Simulation summary

revPBE0 gives MgCdSTe (Pmm2, no. 25) (-4.5% biaxial strain in (001), no Poisson relaxation) a theoretical VBM–CBM gap of 2.7 eV. GGA-PBEsol predicts that intermetallic NbIrCo (P6_3/mmc, no. 194) has a near-Fermi-level density of states (DOS, window half-width ≈ 0.2 eV) of 0.772 states/eV per atom. HSE06 hybrid DFT predicts that ordered RuAl0.5Ga0.5 (P4/mmm, no. 123) has a theoretical VBM–CBM gap of 0.0 eV. DFT-LDA gives intermetallic TiNi3Cu2 (P4/mmm, no. 123) a theoretical VBM–CBM gap of 0.0 eV. PET-OMAD-S (machine-learned potential) predicts that the tantalum niobium silicide Ta2NbSi2 (P4/mbm, no. 127) has a lowest zone-center optical phonon frequency (negative if imaginary) of 82.87 1/cm. r2SCAN meta-GGA predicts that Ti2Al (P-62m) (remark: without LO-TO splitting) has a highest phonon wavenumber at q = 0 (without LO–TO splitting) of 382 1/cm. HSE06 hybrid DFT predicts that Zn5NiV4O16 (C2/m) has a magnetization M of 0.1 μB/atom. r2SCAN+SOC predicts that the zirconium tantalum carbide ZrTa2C (Cmmm, no. 65) has a near-Fermi-level density of states (DOS, window half-width ≈ 0.2 eV) of 0.538 states/eV per atom and an average band velocity magnitude at EF of 3.732 10⁵ m/s. PBEsol+DMFT gives the titanium molybdenum nitride TiMoN (P4/mmm, no. 123) a highest long-lived on-site d-electron moment in the paramagnetic (PM) phase of 0.194 Bohr magnetons, a maximum instantaneous local moment of a d shell of 1.786 Bohr magnetons and a mass enhancement m*/m of 1.177. GGA-PBEsol predicts that Sc4B2SbTe (P-6m2, no. 187) has a near-Fermi-level density of states (DOS, window half-width ≈ 0.2 eV) of 0.774 states/eV per atom. PET-OMat-S (machine-learned potential) predicts that CdCuGe2P4 (I-4) has a lowest zone-center optical phonon frequency (negative if imaginary) of 77.25 1/cm. SevenNet-l3i5 (machine-learned potential) gives the molybdenum palladium nickel germanide MoPdNi2Ge2 (P4mm, no. 99) (-0.5% strain applied along the [001] axis) a mean atomic volume of 14 Å³/atom. r2SCAN meta-GGA gives Ba3PCl3 (Pm-3m, no. 221) (remark: without LO-TO splitting) a highest phonon wavenumber at q = 0 (without LO–TO splitting) of 171 1/cm. B1WC predicts that the yttrium zinc titanium oxide Y2ZnTiO6 (R-3, no. 148) has a theoretical VBM–CBM gap of 4.7 eV. PET-OMat-S (machine-learned potential) gives Hf7Ir (I4/mmm) a mean atomic volume of 21 Å³/atom. TASK gives Ba2MgO2I2 (I4/mmm) an electron effective mass of 0.54 m_e. r2SCAN meta-GGA predicts that Sr2CaS3 (P-3m1) has a lowest zone-center optical phonon frequency (negative if imaginary) of 92.33 1/cm, a directionally averaged lattice thermal conductivity κL at 300 K of 7.568 W/mK, a κ_lat ⊥ c at 300 K of 8.001 W/mK, a c-axis κ_lat at 300 K of 6.704 W/mK and an average κL at 300 K (isotopically pure) of 7.670 W/mK. HSE06 hybrid DFT predicts that KCuO (I4/mmm) (+3% biaxial strain in the (001) plane, other dimensions held) (remark: without LO-TO splitting) has a highest phonon wavenumber at q = 0 (without LO–TO splitting) of 575 1/cm. HSE06 hybrid DFT gives the lanthanum carbide LaC (I4/mmm, no. 139) a theoretical VBM–CBM gap of 0.0 eV. HSE06+D3(BJ) predicts that AsSCl (P2_1/m, no. 11) has a theoretical VBM–CBM gap of 1.7 eV. SevenNet-0 (machine-learned potential) gives CaCu2SiSe4 (I-42m, no. 121) (lattice parameters set to CaCu2SiS4 values) a lowest zone-center optical phonon frequency (negative if imaginary) of -50.83 1/cm. r2SCAN+D3(BJ)-ATM predicts that Au4H4SeS3 (Cm, no. 8) (-2.4% (100) biaxial strain) has a mean atomic volume of 19 Å³/atom. r2SCAN meta-GGA gives Ba2NiSbO6 (Fm-3m) a mean atomic volume of 13 Å³/atom. In the lab, unstrained Ru (P63/mmc) shows a band gap of 0 eV (a metal, no gap). TPSS predicts that hcp Ru (P63/mmc) (+3% uniaxial strain along [0001]) has a theoretical VBM–CBM gap of 0.0 eV.